DFT results

We ran HSE on Ga3Al2P3S3 (Pmm2) and found that its theoretical band gap is 2.67 eV.

We ran r²SCAN on Ru2Pt (P-3m1) and found that its electrons per atom (filled shells, Ru 4d) is 7.1, its band centre from the Fermi level (filled shells, Ru 4d) is -3.18 eV, its electrons per atom (filled shells, Pt 5d) is 8.9 and its band centre from the Fermi level (filled shells, Pt 5d) is -3.98 eV.

We ran r²SCAN on Ca2ScS3 (P-3m1) and found that its mean Bader charge (Ca) is 1.47 e, its mean Bader charge (Sc) is 1.70 e and its mean Bader charge (S) is -1.55 e.

When BiNb3O9 (P21/m) is calculated with r²SCAN, the mean electron mass is 1.30 m_e.

We ran r2SCAN+U on Mn2VSbO6 (P21/c) and found that its largest spin moment within a sphere is 4.20 μB and its best other order less best altermagnet is -3.4 meV per magnetic atom.

We ran r²SCAN on ScRh4Sn6 (I-42m) and found that its theoretical band gap is 0.00 eV.

We ran r2SCAN+rVV10 on CsBeBr3 (C2/m) and found that its volume is 31.8 Å³/atom.

When TlNiRu2O8 (C2/m) is calculated with r2SCAN+U, the electrons per atom (filled shells, Tl 6s) is 1.9, the band centre from the Fermi level (filled shells, Tl 6s) is -3.66 eV, the electrons per atom (filled shells, Tl 6p) is 0.5, the band centre from the Fermi level (filled shells, Tl 6p) is -4.67 eV, the electrons per atom (filled shells, Ni 3d) is 8.2 and the band centre from the Fermi level (filled shells, Ni 3d) is -3.79 eV.

We ran r2SCAN+rVV10 on C14H12N4O3 (P-1) and found that its mean electron mass is 8.70 m_e.

When Y2SiTe (R-3m) is calculated with HSE, the theoretical band gap is 0.00 eV.

When KSrPSe4 (P21/m) is calculated with r2SCAN+rVV10, the energy of formation is -1.17 eV/atom.

When Pd9PtSb2 (P4/mmm) is calculated with r²SCAN, the nearest neighbours (Pd–Sb) is 2.75 Å, the nearest neighbours (Pd–Pd) is 2.80 Å and the nearest neighbours (Pd–Pt) is 2.80 Å.

We ran r2SCAN+U on CsBaPuO4 (I4mm) and found that its volume is 19.5 Å³/atom.

When Rh8Zn5B4 (Cmmm) is calculated with r²SCAN, the colour CIELAB (L*) is 76, the colour CIELAB (a*) is -1, the colour CIELAB (b*) is 5 and the colour CIELAB (C*) is 5.

When Tl2PuF6 (Immm) is calculated with r2SCAN+U, the magnetisation is 0.28 T.

We ran r2SCAN shifted to the HSE06 gap on Sr2PtO4 (Cmce) and found that its refractive index at long wavelengths is 2.44, its electronic permittivity is 5.96, its refractive index at 589 nm is 3.03, its birefringence at long wavelengths is 0.392, its birefringence at 589 nm is 1.184 and its onset of direct absorption at 1 per μm is 2.09 eV.

When IrCuZn (C2/m) is calculated with r²SCAN, the nearest neighbours (Ir–Ir) is 2.57 Å, the nearest neighbours (Cu–Cu) is 2.59 Å and the nearest neighbours (Cu–Zn) is 2.60 Å.

We ran r²SCAN on Sc4In5 (I4/mmm) and found that its shear modulus is 33.6 GPa, its Young's modulus is 86.3 GPa, its Poisson ratio is 0.29, its density is 6.05 g/cm³, its hydrostatic bulk modulus is 66.8 GPa and its universal anisotropy index is 1.1.

We ran r2SCAN+rVV10 on C38H34N6 (P-1) and found that its electrons per atom (filled shells, C 2p) is 2.8, its band centre from the valence band top (filled shells, C 2p) is -5.49 eV, its electrons per atom (filled shells, H 1s) is 0.6, its band centre from the valence band top (filled shells, H 1s) is -6.71 eV, its electrons per atom (filled shells, N 2p) is 3.7 and its band centre from the valence band top (filled shells, N 2p) is -5.78 eV.

When Ho2Mo2C3 (C2/m) is calculated with r²SCAN (remark: metallic, and in good metals electrons carry most of the heat), the electronic thermal conductivity by Wiedemann Franz at 300 K is 11 W/(m K), the bulk over shear modulus is 1.98, the longitudinal sound speed is 5.62 km/s, the transverse sound speed is 3.09 km/s, the mean sound speed is 3.44 km/s, the Debye temperature is 419 K and the minimum lattice thermal conductivity is 1.1 W/(m K).

When Pd2In2Bi (P4/mbm) is calculated with r²SCAN, the volume is 20.4 Å³/atom.

When TiNbVSn (F-43m) is calculated with r²SCAN, the elastic constant (C11) is 185 GPa, the elastic constant (C12) is 110 GPa and the elastic constant (C44) is 82.2 GPa.

We ran r²SCAN on SrN2 (I4/mmm) and found that its shear modulus is 38.0 GPa, its Young's modulus is 97.6 GPa, its Poisson ratio is 0.28, its density is 4.15 g/cm³, its hydrostatic bulk modulus is 72.5 GPa and its universal anisotropy index is 3.3. In experiments on SrN2 (I4/mmm), the bulk modulus is 78 GPa (298 K, synchrotron powder XRD in a diamond-anvil cell).

We ran r²SCAN on RuRh2Zn (P4/mmm) and found that its permittivity at 633 nm (ε1) is -13 and its permittivity at 633 nm (ε2) is 38.

We ran r2SCAN+U on La2CoMnO6 (C2/m) and found that its gap slope with pressure is 5.7 meV/GPa, its theoretical gap slope with log volume is -0.99 eV, its theoretical least direct gap slope with log volume is -1.33 eV, its log moment slope with log volume is 0.21 and its hydrostatic bulk modulus is 173 GPa.

When Pd2In2O7 (Fd-3m) is calculated with r²SCAN, the gap slope with pressure is 17.9 meV/GPa, the theoretical gap slope with log volume is -3.81 eV, the theoretical least direct gap slope with log volume is -3.81 eV and the hydrostatic bulk modulus is 213 GPa.

When ThIr2Si2 (P4/nmm) is calculated with r²SCAN, the nearest neighbours (Ir–Si) is 2.42 Å and the nearest neighbours (Th–Ir) is 3.18 Å.

When Ta2Ru5SiB2 (P4/mbm) is calculated with r²SCAN, the colour CIELAB (L*) is 77, the colour CIELAB (a*) is 0.00, the colour CIELAB (b*) is 2 and the colour CIELAB (C*) is 2.

We ran HSE on La5SbTe4 (I4/mmm) and found that its theoretical band gap is 0.00 eV.

When YAg5 (C2/m) is calculated with r²SCAN, the width of hyperbolic range is 0.00 eV and the mean interband ε2 from 800 to 2500 nm is 32.

We ran r2SCAN+U on Li2Ni(PO4)2 (Cm) and found that its volume is 10.5 Å³/atom.

We ran r²SCAN on KNaOsO4 (I-4) and found that its electron mass (in the ab plane) is 2.8 m_e and its electron mass (along c) is 5.6 m_e.